DFT results

PrB2O4Br (space group P-1)
functional: DFT (PBE)
volume: 14.3 Å³/atom

LiNi2Si2 (space group P4/nmm)
functional: DFT (r2SCAN)
volume: 13.2 Å³/atom

zincblende ZnS (space group F-43m)
functional: hybrid DFT (HSE06)
volume: 20.0 Å³/atom
observed: volume 20.51 Å³/atom (diffraction)

RhSbSe (space group P213)
functional: HSEsol
volume: 19.2 Å³/atom

BaIrGe3 (space group I4mm)
functional: DFT (PBE)
volume: 21.8 Å³/atom

Cs2PtTe (space group P-3m1)
functional: r2SCAN+rVV10
volume: 41.1 Å³/atom

Cu3VWO7 (space group R3m)
functional: DFT (PBE)
volume: 58.2 Å³/atom

C2N2S2 (space group C2/c)
functional: r2SCAN+D4
volume: 18.4 Å³/atom

VCoOsBe (space group F-43m)
functional: DFT (r2SCAN)
volume: 11.4 Å³/atom

PrAg5Zn (space group I-4m2)
functional: DFT (r2SCAN)
volume: 19.3 Å³/atom

NaHP2O6 (space group P1)
functional: hybrid DFT (HSE06)
volume: 14.9 Å³/atom

Cs2RbCaF5 (space group Pmm2)
functional: DFT (r2SCAN)
volume: 22.3 Å³/atom